SOGGA predicts that orthorhombic Mo₄Pd₃Pt in Fmm2 has a V/N of 15 Å3/atom.

r²SCAN predicts that tetragonal Pd₄MnNi₄ in I4/mmm has a V/N of 13 Å3/atom.

PBEsol predicts that B2 TiRu in Pm3̄m has a V/N of 14 Å3/atom. Experimentally, it has a volume of 14.47 Å³/atom (diffraction).

PET-MAD-S 1.6 (machine-learned potential) predicts that cubic trisilver arsenate in P4̄3n (at 4 GPa) has a V/N of 14 Å3/atom. In experiments on Ag3AsO4 (P-43n) at ambient pressure, the volume is 14.31 Å³/atom (diffraction).